ordered InP0.5As0.5 (No. 115) by HSE06 → calculated energy band gap 0.92 eV
rock-salt cadmium monosulfide by r²SCAN → volume 20.3 Å3/atom [experiment: CdS (F-43m): volume = 24.81 Å³/atom (diffraction)]
TiPdSi2 (P21/m), at 6 GPa by PBE → near-Fermi-level density of states (DOS, window half-width ≈ 0.2 eV) 0.321 states/eV per atom
GeSi2O6 (No. 5), strained +1.5% in shear between [100] and [010] by rigid-ion Morse (force field) → E(ε) − E(0) 0.343 meV atom⁻¹, shear stress τ 0.537 GPa
Ga3NAs2 (No. 156) by PET-MAD-S 1.6 (machine-learned potential) → volume 18.8 Å3/atom
MgZnBr4, sheet by r²SCAN → electron affinity χ 3.40 eV
GeSi2 (No. 8), uniaxial strain ε = -1% along [010] by PBEsol → calculated min. direct gap 0.553 eV
magnesium cadmium tin selenide (Mg2CdSn5Se8) (No. 6), +2.4% biaxial strain in (001), no Poisson relaxation by rev-vdW-DF2 → E(ε) − E(0) 4.750 meV atom⁻¹, average in-plane stress (σxx + σyy)/2 (tensile > 0) 1.137 GPa
yttrium lutetium tantalum oxide (YLuTa2O8) (No. 5), (001) in-plane biaxial strain of -2.4% by MACE-MPA-0 (machine-learned potential) → volume 12.0 Å3/atom
FeCdOS (No. 160), uniaxial strain ε = -0.5% along [0001] by optB88-vdW → average electron speed at the Fermi level 1.801 10⁵ m/s, spin polarisation of the electronic states near the Fermi level -56.90 %, maximum local spin moment 3.328 μB
TaBi2PO8 (No. 8) by PBE → volume 12.6 Å3/atom
ordered Ge0.75Si0.25 (No. 115), uniaxial strain ε = +1% along [001] by PBE (remark: without LO-TO splitting) → highest Γ-point phonon frequency 381 cm⁻¹